cubic Cu₂Se (Pn-3m), at 1.5 GPa by PBEsol+D3 → cell volume per atom 22.0 Å³ per atom [expt.: Cu2Se (F-43m) at ambient pressure: volume = 16.60 Å³/atom (diffraction)]
cubic Ta (Im-3m) by DFT (PBE) → cell volume per atom 18.2 Å³ per atom [expt.: volume = 18.06 Å³/atom (diffraction)]
MoMnB2 (I41md) by MACE-MPA-0 (machine-learned potential) → cell volume per atom 9.4 Å³ per atom
C15 Mo₂Zr by DFT (PBEsol) → cell volume per atom 17.9 Å³ per atom [expt.: volume = 18.15 Å³/atom (diffraction)]
Ru (P63/mmc) by MACE-MPA-0 (machine-learned potential) → cell volume per atom 14.0 Å³ per atom
anti-CdCl2-type Cs₂O (R-3m) by r2SCAN meta-GGA → cell volume per atom 34.2 Å³ per atom [expt.: volume = 33.10 Å³/atom (diffraction)]
hexagonal MoTaS₂Te₂ (P-6m2), +0.8% uniaxial strain along [0001] by rev-vdW-DF2 → cell volume per atom 21.7 Å³ per atom
trigonal GeSi₅ (P3m1) by DFT-LDA → cell volume per atom 20.2 Å³ per atom